First-principles data

1. AlMg2Pd in P4/mmm, -2.4% axial strain in the [100] direction: r²SCAN length of lattice vector c 4.133 Å, ρ 4.510 g/cm^3, mean nearest-neighbour distance 2.848 Å, shortest Pd nearest-neighbour distance 2.848 Å, longest Pd–X distance (X = first-shell neighbor) 2.910 Å, average transverse strain 1.055 %
2. BeHg4Se5 in I-4, +0.8% biaxial strain in the (100) plane: r²SCAN length of lattice vector c 6.042 Å, ρ 7.507 g/cm^3, mean nearest-neighbour distance 2.466 Å, shortest Be nearest-neighbour distance 2.259 Å, longest Be–X distance (X = first-shell neighbor) 2.262 Å, εzz (z normal to the (100) plane) -1.024 %
3. Mg2O8Sb2Sr in P-3: r²SCAN (remark: doubtful: two programs disagree under PBEsol) length of lattice vector c 8.033 Å, mean Sb-site bond distance (CN = 4) 1.879 Å
4. Ir3Sc2Ti2 in R-3m, +3% axial strain in the [1-100] direction: PBEsol length of lattice vector c 21.72 Å, ρ 10.47 g/cm^3, mean nearest-neighbour distance 2.654 Å, shortest Ir nearest-neighbour distance 2.592 Å, longest Ir–X distance (X = first-shell neighbor) 3.052 Å, average transverse strain -0.999 %
5. Ge2TaV2 in P4/mbm, -1% axial strain in the [100] direction: r²SCAN length of lattice vector c 3.279 Å, ρ 9.584 g/cm^3, mean nearest-neighbour distance 2.538 Å, shortest Ta nearest-neighbour distance 2.616 Å, longest Ta–X distance (X = first-shell neighbor) 2.638 Å, average transverse strain 0.660 %
6. BeMg3S2Se2 in R3m, biaxial ε∥ = -0.75%, (10-10) plane: HSE06 length of lattice vector c 39.20 Å, ρ 2.864 g/cm^3, mean nearest-neighbour distance 2.365 Å, shortest Mg nearest-neighbour distance 2.422 Å, longest Mg–X distance (X = first-shell neighbor) 2.536 Å, εzz (z normal to the (10-10) plane) 0.917 %
7. stannite CdCu2SnTe4, +1.5% axial strain in the [100] direction: r²SCAN length of lattice vector c 12.31 Å, ρ 5.936 g/cm^3, mean nearest-neighbour distance 2.648 Å, shortest Te nearest-neighbour distance 2.588 Å, longest Te–X distance (X = first-shell neighbor) 2.846 Å, average transverse strain -0.563 %; vs observed: unstrained CdCu2SnTe4 (I-42m): a = 6.198, c = 12.256 Å (powder); unstrained CdCu2SnTe4 (tetragonal, I-42m): density 6.1318 g/cm³ (calculated from lattice parameters, X-ray diffraction)
8. CdPb3Se2Te2 in R-3m, biaxial ε∥ = +1.5%, (11-20) plane: r²SCAN length of lattice vector c 43.85 Å, ρ 7.763 g/cm^3, mean nearest-neighbour distance 3.070 Å, shortest Pb nearest-neighbour distance 3.092 Å, longest Pb–X distance (X = first-shell neighbor) 3.277 Å, εzz (z normal to the (11-20) plane) -1.566 %
9. Na2MoF6 in P-31m, -0.75% biaxial strain in the (10-10) plane: r²SCAN length of lattice vector c 4.645 Å, ρ 3.579 g/cm^3, mean nearest-neighbour distance 2.030 Å, shortest Na nearest-neighbour distance 2.250 Å, longest Na–X distance (X = first-shell neighbor) 2.273 Å, εzz (z normal to the (10-10) plane) 0.791 %
10. TiGeSe in P4/nmm, +1% uniaxial strain along [100]: r²SCAN length of lattice vector c 7.879 Å, ρ 6.426 g/cm^3, mean nearest-neighbour distance 2.662 Å, shortest Ti nearest-neighbour distance 2.715 Å, longest Ti–X distance (X = first-shell neighbor) 2.828 Å, average transverse strain -0.247 %
11. GePu in Pnma: PBEsol (remark: doubtful) length of lattice vector c 5.255 Å
12. Nb11Ta in Cmmm, at 3 GPa: r²SCAN length of lattice vector c 6.563 Å, ρ 9.388 g/cm^3, mean nearest-neighbour distance 2.833 Å, ΔV/V -1.630 %
13. Ag6SeO6 in R-3, +2% biaxial strain in the (11-20) plane: r²SCAN length of lattice vector c 6.612 Å, ρ 7.568 g/cm^3, mean nearest-neighbour distance 1.997 Å, shortest O nearest-neighbour distance 1.840 Å, longest O–X distance (X = first-shell neighbor) 1.841 Å, εzz (z normal to the (11-20) plane) -2.660 %
14. stannite-type Cu2HgSiTe4, -1% axial strain in the [100] direction: HSE06 length of lattice vector c 11.97 Å, ρ 6.392 g/cm^3, mean nearest-neighbour distance 2.589 Å, shortest Cu nearest-neighbour distance 2.589 Å, longest Cu–X distance (X = first-shell neighbor) 2.590 Å, average transverse strain 0.379 %; vs observed: unstrained Cu2HgSiTe4 (stannite, I-42m): a = 6.092, c = 11.831 Å (300 K), density 6.551 g/cm³ (300 K, X-ray)
15. Ag3Pt5 in R-3m: r²SCAN (remark: doubtful) length of lattice vector c 14.01 Å
16. C2CuRb in P42/mmc: HSE06 (remark: doubtful: two programs disagree under PBEsol) length of lattice vector c 8.509 Å; vs observed: c = 8.326 Å (X-ray powder diffraction)
17. BInN2 in P-6m2: r2SCAN+rVV10 (remark: doubtful: two programs disagree under rev-vdW-DF2) length of lattice vector c 6.654 Å
18. In4Al3Sb2As5 in R3m, -2.4% biaxial strain in the (10-10) plane: r²SCAN length of lattice vector c 71.91 Å, ρ 5.082 g/cm^3, mean nearest-neighbour distance 2.545 Å, shortest Al nearest-neighbour distance 2.416 Å, longest Al–X distance (X = first-shell neighbor) 2.636 Å, εzz (z normal to the (10-10) plane) 1.817 %
19. N (nitrogen) in P63/mmc: HSE06+D3 (remark: doubtful: two programs disagree under rev-vdW-DF2) length of lattice vector c 7.427 Å; vs observed: a = 4.039, c = 6.67 Å (β, hexagonal, 35 K)
20. CuLaPb in P63mc, biaxial ε∥ = -0.75%, (10-10) plane: r²SCAN length of lattice vector c 7.929 Å, ρ 8.992 g/cm^3, mean nearest-neighbour distance 2.882 Å, shortest Cu nearest-neighbour distance 2.768 Å, longest Cu–X distance (X = first-shell neighbor) 3.367 Å, εzz (z normal to the (10-10) plane) 0.584 %
21. Sr2Rh4NiP3 in P-4m2, +2% biaxial strain in the (100) plane: PBEsol length of lattice vector c 9.828 Å, ρ 7.377 g/cm^3, mean nearest-neighbour distance 2.518 Å, shortest Rh nearest-neighbour distance 2.347 Å, longest Rh–X distance (X = first-shell neighbor) 2.494 Å, εzz (z normal to the (100) plane) -2.308 %
22. Al2C2N3V3 in R3m, biaxial ε∥ = -2%, (10-10) plane: r²SCAN length of lattice vector c 35.23 Å, ρ 5.369 g/cm^3, mean nearest-neighbour distance 2.005 Å, shortest C nearest-neighbour distance 1.997 Å, longest C–X distance (X = first-shell neighbor) 2.068 Å, εzz (z normal to the (10-10) plane) 1.129 %
23. AuInNi2 in P4/mmm, biaxial ε∥ = +1.5%, (100) plane: r²SCAN length of lattice vector c 3.639 Å, ρ 12.20 g/cm^3, mean nearest-neighbour distance 2.683 Å, shortest In nearest-neighbour distance 2.683 Å, longest In–X distance (X = first-shell neighbor) 2.834 Å, εzz (z normal to the (100) plane) -1.614 %
24. AuO2Sb in R-3m, biaxial ε∥ = -2%, (0001) plane: r²SCAN (remark: doubtful) length of lattice vector c 18.66 Å, mean nearest-neighbour distance 2.100 Å
25. As2Ni2Yb in I4/mmm, biaxial ε∥ = +1%, (100) plane: r²SCAN (remark: doubtful) length of lattice vector c 10.00 Å
26. Ga7AlTe3Se5 in P3m1, +0.75% biaxial strain in the (0001) plane: r2SCAN+D3(BJ) (remark: doubtful) length of lattice vector c 32.67 Å
27. CoMoRu3Ti3 in P4mm, biaxial ε∥ = +2%, (100) plane: PBEsol length of lattice vector c 12.48 Å, ρ 8.800 g/cm^3, mean nearest-neighbour distance 2.620 Å, shortest Ru nearest-neighbour distance 2.630 Å, longest Ru–X distance (X = first-shell neighbor) 3.302 Å, εzz (z normal to the (100) plane) -1.556 %
28. Zr4ZnC2Bi in P-6m2, +2% biaxial strain in the (10-10) plane: r²SCAN length of lattice vector c 14.67 Å, ρ 7.492 g/cm^3, mean nearest-neighbour distance 2.500 Å, shortest Bi nearest-neighbour distance 3.191 Å, longest Bi–X distance (X = first-shell neighbor) 3.461 Å, εzz (z normal to the (10-10) plane) -1.449 %
29. Ba5AuZn4 in P4/mmm, -1.5% uniaxial strain along [100]: r²SCAN length of lattice vector c 20.62 Å, ρ 5.735 g/cm^3, mean nearest-neighbour distance 3.491 Å, shortest Au nearest-neighbour distance 3.460 Å, longest Au–X distance (X = first-shell neighbor) 3.460 Å, average transverse strain 0.372 %
30. scheelite-type scandium vanadate in I41/a, -2.4% axial strain in the [110] direction: HSE06 length of lattice vector c 10.69 Å, ρ 4.263 g/cm^3, mean nearest-neighbour distance 1.791 Å, shortest O nearest-neighbour distance 1.700 Å, longest O–X distance (X = first-shell neighbor) 1.735 Å, average transverse strain 0.966 %; vs observed: unstrained ScVO4 (I41/amd): density 3.6 g/cm³
31. S6Ta3W in R3, +0.8% axial strain in the [11-20] direction: r²SCAN length of lattice vector c 18.30 Å, ρ 8.683 g/cm^3, mean nearest-neighbour distance 2.431 Å, shortest S nearest-neighbour distance 2.405 Å, longest S–X distance (X = first-shell neighbor) 2.530 Å, average transverse strain -0.437 %
32. CrF6 (chromium hexafluoride) in R-3, biaxial ε∥ = +1.5%, (11-20) plane: r2SCAN+rVV10 (remark: doubtful: two programs disagree under rev-vdW-DF2) length of lattice vector c 13.07 Å